Benchmark for KCu5V3O13 (P-1)

Volume. Calculations give 11.95 Å³/atom with r²SCAN and 12.04 Å³/atom with r2SCAN+U. In the lab it is 12.09 Å³/atom (diffraction).